Computed values

| crystal | symmetry | system | functional | hole conductivity effective mass (directional harmonic mean) [mₑ] | maximum local spin moment [μB] | experimental value |
|---|---|---|---|---|---|---|
| NiWO4 (nickel tungstate) | P2/c | biaxially strained by +1.5% in the (001) plane | PW91 | 2.399 | 1.564 | unstrained NiWO4 (P2/c): ordered moment 2.25 μB (single crystal, for Ni, single-crystal neutron diffraction) |